formula & symmetry & system & theory & remark & result & expt. \\
\hline
SnGe2As4 & I-4 & - & r2SCAN+rVV10 & - & magnetic moment 0.00 μB per atom & - \\
Sr6PbGeO2 & Pmc21 & - & r2SCAN & - & volume 26.6 Å³ per atom & - \\
GeSbS3 & R-3 & - & r2SCAN+rVV10 & - & magnetic moment 0.00 μB per atom & - \\
Lu6PtCl10 & P-1 & - & r2SCAN+rVV10 & - & computed band gap 0.98 eV & - \\
BiTeSe4 & P2/m & (2 0 -1) face & optB86b-vdW & - & work function 4.92 eV & - \\
Ca4Sc7HfZr4AsS23 & P1 & neutral S vacancy & r2SCAN & - & change of the net moment by a vacancy 0.00 μB & - \\
Ca2MnAsN & P4/mmm & - & r2SCAN & - & volume 18.7 Å³ per atom & - \\
BaSc2OsGe & P4/nmm & - & r2SCAN & - & magnetic moment 0.00 μB per atom & - \\
As2Se3 & C2/m & - & r2SCAN+rVV10 & - & bulk modulus 28 GPa & As2Se3 (amorphous): bulk modulus = 14.038 GPa (298 K, isothermal, ultrasonic interferometry) \\
RbKPbSnBr2Cl4 & P21/m & (0 0 1) face & r2SCAN+rVV10 & - & surface energy 0.13 J/m² & - \\
SmFe2Si2 & I4/mmm & ISPIN = 1 & r2SCAN & - & density 6.95 g/cm³; states at Fermi level 0.64 per eV per atom & - \\
lead-tin yellow type I (Pb2SnO4) & P42/mbc & - & a calculation of effective masses (r2SCAN on HSE06's structure, without spin-orbit coupling) & - & holes' distance to the next band at their edge 0.00 eV & - \\
PdAu & I41/amd & - & r2SCAN & - & formation energy -0.11 eV per atom & - \\
TeS & P3121 & (20-21) face & r2SCAN+rVV10 & - & surface energy 0.22 J/m² & - \\
ZnSiO3 & Pnma & - & r2SCAN+rVV10 & - & density 4.59 g/cm³; energy above competing phases 67 meV/atom; cohesive energy 5.46 eV/atom & ZnSiO3 (ilmenite, R-3): density = 5.253 g/cm³ (X-ray density, powder X-ray diffraction) \\
Mg2TeO5 & Cmcm & (0 0 1) face & r2SCAN & - & surface energy 0.86 J/m² & - \\
Bi2SeS2 & R-3m & - & HSE06+D3 & - & volume 28.0 Å³ per atom & - \\
Ag8Ru8O27 & R3m & (11-20) face & r2SCAN & - & surface energy 0.89 J/m² & - \\
GeSi2N4 & Pm & - & r2SCAN & - & volume 11.0 Å³ per atom & - \\
Nd2Ru2Al2B & I4/mmm & - & r2SCAN & 4f moments left out & largest atomic moment 0.12 μB; magnetisation 0.09 T; size of the spin polarisation at Fermi level 36 % & - \\
AlSbTeO6 & P312 & - & r2SCAN+D4 & - & formation energy -1.82 eV per atom & - \\
MnCoNiGe & P42/mmc & (1 1 2) face & RPBE & - & adsorption energy of O by RPBE -0.20 eV; adsorption energy of C by RPBE 1.86 eV; adsorption energy of C less that of O by RPBE 2.06 eV & - \\
ZnAl6SiP8 & P3m1 & (10-10) face & r2SCAN & may be polar & surface energy 0.95 J/m² & - \\
Zn3Ti2O7 & Cmc21 & (1 1 0) face & r2SCAN & - & surface energy 1.05 J/m² & - \\
Mn4GeSi & P2/m & - & r2SCAN & - & formation energy -0.16 eV per atom & - \\
LiMgAlNb6O11 & P21/m & - & r2SCAN & - & density 5.69 g/cm³; cohesive energy 6.47 eV/atom & - \\
Cu2CdSiSe2S2 & Pmn21 & - & r2SCAN+rVV10 & - & bulk modulus 77 GPa & - \\
Co2Zn & P43212 & - & r2SCAN & - & density 8.55 g/cm³; energy above competing phases 65 meV/atom; cohesive energy 3.62 eV/atom; states at Fermi level 0.60 per eV per atom & - \\
K2SiP2 & Ibam & - & HSE06 & - & computed least direct gap 2.56 eV; density 2.05 g/cm³; energy above competing phases -113 meV/atom & - \\
Rb3Ca2F7 & I4/mmm & - & r2SCAN+rVV10 & - & energy above competing phases 5 meV/atom & - \\
Ti2AuN & Cmcm & - & revTPSS & - & volume 13.1 Å³ per atom & - \\
Ta2O5 & I-4 & - & HSE06 & - & volume 13.7 Å³ per atom & Ta2O5 (Pmmm): volume = 12.73 Å³/atom (diffraction) \\